DFT results

## inverse perovskite La3InN
HISS results
volume: 27.1 Å³ per atom
experimental value: volume = 26.96 Å³/atom (diffraction)

## monoclinic ordered Cd0.25Hg0.75Se0.75Te0.25 (#8)
hybrid DFT (HSE06) results
volume: 30.8 Å³ per atom